Simulation summary

compound  space group  case  theory  remark  result  measured
Hf1 O4 Zr1  Pmmn  -  AM05  doubtful: it includes the strain energy of another functional's geometry  formation energy per atom -3.53 eV/atom  -
ScAl3N4  Cm  -  SevenNet-l3i5 (machine-learned potential)  -  average volume per atom 11.5 Å³/atom  -
Co3 Fe2 Pt3  P4mm  +1% uniaxial strain along [100]  EAM (force field)  -  average volume per atom 12.4 Å³/atom  -
Br4 Cr4 O1 S3  -  ultrathin sheet  HSE03  doubtful: the step to a band edge, which was taken from another method's bands, may not hold here  valence band maximum below the vacuum level 6.87 eV  -
gamma-Y2Si2O7  P21/c  -2.25% biaxial strain in the (001) plane, other dimensions held  HSE06@PBE  -  calculated bandgap energy 7.00 eV  -
Ga3 In1 Te4  P3m1  -  PET-MAD-S 1.6+D3(BJ) (machine-learned potential)  -  elastic constant C44 10.44 GPa; Poisson's ratio (Hill) 0.246  -
Cs1 K1 Mg1 Te2  P4̄m2  -  r2SCAN  -  min. optical phonon freq. at Γ (imag. as negative) 53.25 1/cm  -
WMo3SeTe7  Pm  -  rev-vdW-DF2  -  formation energy per atom -0.23 eV/atom  -
Cl3 Y1  P6₃/m  -2.4% uniaxial strain along [0001], other dimensions held  HSE06@PBE  -  calculated bandgap energy 5.34 eV  -
CdZnGa4O8  F-43m  -2.4% uniaxial strain along [110]  PBE  doubtful  directional harmonic mean hole mass ⟨1/mh*⟩⁻¹ 1.905 m0  -
Ga1 Na1 S2  I4/mcm  -  PBEsol  -  Debye temperature derived from elastic moduli 289.6 K  -
Fe3 S1 Se2  P6₃/mmc  -  PBEsol  doubtful  calculated bandgap energy 0.00 eV  -
Ba2 O6 Sn1 Ti1  Amm2  -1% uniaxial strain along [001]  rigid-ion Morse (force field)  doubtful  average volume per atom 13.4 Å³/atom  -
TaWMo2  P2/m  +2% biaxial strain in the (001) plane  revPBE  -  average DOS within approximately ±0.2 eV of the Fermi level 0.439 states/eV per atom; Fermi velocity averaged over the Fermi surface 6.866 10⁵ m/s; half-trace of the in-plane stress tensor (compression negative) 7.580 GPa  -
Mo1 N3 Zr2  P3̄m1  -  MS2  doubtful: it includes the strain energy of another functional's geometry  formation energy per atom -1.29 eV/atom  -
Au6BSi2  P-62m  -  PBEsol  -  average DOS within approximately ±0.2 eV of the Fermi level 0.283 states/eV per atom  -
C1 Ge11  P3m1  +1.6% biaxial strain in the (0001) plane  GFN1-xTB (tight binding)  -  average DOS within approximately ±0.4 eV of the Fermi level 0.156 states/eV per atom; strain energy 5.468 meV per atom; half-trace of the in-plane stress tensor (compression negative) 2.283 GPa  -
As1 Sb3  Cm  -  rVV10  doubtful  average DOS within approximately ±0.2 eV of the Fermi level 0.089 states/eV per atom  -
Sn3S4Se2  P-3m1  -  PBE+D3(BJ)  -  effective mass of electrons 0.34 m0  -
rock salt GaAs  Fm3̄m  -  PBE  -  incompressibility 71 GPa  GaAs (zincblende, F-43m): bulk modulus = 75.5 GPa (300 K)
TiNbAl2  Fm-3m  -  optB88-vdW  -  min. optical phonon freq. at Γ (imag. as negative) 141.8 1/cm  -
Li2 O6 P1 Ta1  P4/m  at 4 GPa  HSE06@PBE  -  calculated bandgap energy 3.74 eV  -
Ga1 In1 N2  C2/m  -  PBEsol  -  mean bond length between the Ga site and its 6 nearest neighbours 2.220 Å  -
Li2 O4 Rh1 Sc1  P3̄m1  -  rev-vdW-DF2  -  calculated bandgap energy 0.98 eV  -
Pb6 Sn1 Te7  R3̄  -  rSCAN  doubtful  effective mass of electrons 0.14 m0  -
SnSeTe  P3m1  at 2 GPa  PBE+D3(BJ)  -  average volume per atom 26.2 Å³/atom  -
SnGe2SiO8  P2/m  -1% biaxial strain in the (001) plane  HSE06@PBE  -  calculated bandgap energy 3.75 eV  -
Ge1 Sb4 Sn1 Te8  -  ultrathin sheet, +0.8% uniaxial strain in its plane, at right angles to a shortest lattice vector  PBE  doubtful: the k-points may have missed a band edge, or a crossing of bands  calculated bandgap energy 0.15 eV  -
Fe1 O6 Sr2 V1  P4/mmm  at 4 GPa  PBEsol  -  a-axis lattice constant 3.787 Å; c lattice constant 7.533 Å; ρ 5.810 g cm⁻³; average nearest-neighbour interatomic distance 2.024 Å  -
C1 Hf3 N5 Zr3  Cm  +2% uniaxial strain along [100]  PET-MAD-S 1.6 (machine-learned potential)  -  strain energy 5.810 meV per atom; stress along the uniaxial loading direction (positive for tension) 7.789 GPa  -
rock salt InTe  -  +0.5% biaxial strain in the (001) plane  PBE  -  average volume per atom 31.2 Å³/atom  unstrained InTe (Fm-3m): volume = 29.22 Å³/atom (diffraction)
Cd2 Mg1 O4 Zn1  P3m1  -  PBE+D3(BJ)  -  calculated bandgap energy 0.23 eV  -